BaSnGe in P212121 by r²SCAN -> volume per atom 34 Å3/atom
Be3GeP2S2 in P-4m2 by r²SCAN -> volume per atom 16 Å3/atom
SiO2 in R32 by PBEsol -> volume per atom 16 Å3/atom [lab value: SiO2 (P3221): volume 12.54 Å³/atom (diffraction)]
WSiO5 in C2/c by r2SCANh -> volume per atom 12 Å3/atom